Mg7V in Fm-3m by GGA-PBE (remark: not the ground state) -> bulk modulus 40 GPa
TaWCN in P3m1 by PET-OMAD-S (machine-learned potential) -> bulk modulus 259 GPa
cubic Re$_3$MoO$_{12}$ in Im$\bar{3}$m, no. 229 by PET-OMAD-S (machine-learned potential) -> bulk modulus 240 GPa
trigonal PbGe$_3$ in P3m1, no. 156 by SevenNet-l3i5 (machine-learned potential) -> bulk modulus 49 GPa
trigonal GaSc$_2$N$_3$ in P$\bar{3}$m1, no. 164 by GGA-PBE -> bulk modulus 202 GPa
orthorhombic Ti$_2$NbTaSi$_4$ in Pmmm, no. 47 by PET-OMat-S (machine-learned potential) -> bulk modulus 145 GPa
cubic TiN in Fm$\bar{3}$m, no. 225, using the ScN cell parameters by GGA-PBE -> bulk modulus 113 GPa [measured: unstrained TiN (rock-salt, Fm-3m): bulk modulus 318 GPa]
cubic In$_4$N$_3$P in P$\bar{4}$3m, no. 215 by PET-OMAD-S (machine-learned potential) -> bulk modulus 107 GPa
GdHf2Ge2 in I4/mmm by PET-OMat-S (machine-learned potential) -> bulk modulus 89 GPa
monoclinic SnPtCo$_2$O$_4$ in C2/m, no. 12 by PET-OMAD-S (machine-learned potential) -> bulk modulus 207 GPa
monoclinic Nb$_3$CN$_2$ in C2/m, no. 12 by PET-MAD-S 1.6 (machine-learned potential) -> bulk modulus 258 GPa
trigonal In$_2$AlSb$_3$ in P3m1, no. 156 by PET-OMAD-S+D3(BJ) (machine-learned potential) -> bulk modulus 48 GPa
tetragonal CsGaF$_4$ in I$\bar{4}$m2, no. 119 by GGA-PBEsol -> bulk modulus 16 GPa
β-InSe by MACE-MPA-0+D3(BJ) (machine-learned potential) -> bulk modulus 30 GPa [measured: InSe (R3m): bulk modulus 34.6 GPa (the Reuss average, a lower bound, from the elastic constants)]
rhombohedral Sr2SeSO2 in R3m by SevenNet-l3i5 (machine-learned potential) -> bulk modulus 40 GPa
rhombohedral PbSnS$_2$ in R$\bar{3}$m, no. 166 by LDA -> bulk modulus 65 GPa
zinc-blende WC by RPBE -> bulk modulus 264 GPa [measured: WC (WC-type (Bh), P-6m2): bulk modulus 384 GPa (given as compressive modulus)]
trigonal InGa$_2$SbAs$_2$ in P3m1, no. 156 by LDA -> bulk modulus 62 GPa
trigonal NiCo$_2$Al$_2$ in P3m1, no. 156 by MACE-MPA-0 (machine-learned potential) -> bulk modulus 134 GPa
monoclinic HgAl$_5$ in P2/m, no. 10 by MACE-MPA-0 (machine-learned potential) -> bulk modulus 65 GPa
cubic CoSe in Fm$\bar{3}$m, no. 225, under 3 GPa pressure by GGA-PBEsol -> bulk modulus 162 GPa
L12 Pt$_3$In by CHGNet 0.3.0 (machine-learned potential) -> bulk modulus 184 GPa
β-Mg$_2$Si by LDA -> bulk modulus 59 GPa [measured: bulk modulus 55 GPa]
tetragonal Al$_3$As$_2$Sb in I$\bar{4}$m2, no. 119 by LDA -> bulk modulus 67 GPa
cubic Li$_2$IrZn in F$\bar{4}$3m, no. 216 by GGA-PBEsol -> bulk modulus 95 GPa
Ag5Cl3I2 in Immm by GFN1-xTB (tight binding) -> bulk modulus 57 GPa
hexagonal CaZrAg$_2$Pb$_2$ in P$\bar{6}$2m, no. 189 by GGA-PBE -> bulk modulus 62 GPa
trigonal SnGe$_6$Pb in P3m1, no. 156 by SevenNet-0 (machine-learned potential) -> bulk modulus 40 GPa
NbRuCoAg in Pmmm by MACE-MPA-0 (machine-learned potential) (remark: doubtful: it relaxed to a cell whose proportions differ from the given one's by over 8%) -> bulk modulus 196 GPa
orthorhombic ScInN$_2$ in Imma, no. 74 by SevenNet-l3i5+D3(BJ) (machine-learned potential) -> bulk modulus 187 GPa
hcp Fe by MEAM (force field) -> bulk modulus 174 GPa [measured: Fe (alpha (bcc), Im-3m): bulk modulus 164 GPa (powder, 298 K, X-ray diffraction in diamond anvil cell)]
GeSi3 in P-4m2 by PET-OMAD-S (machine-learned potential) -> bulk modulus 82 GPa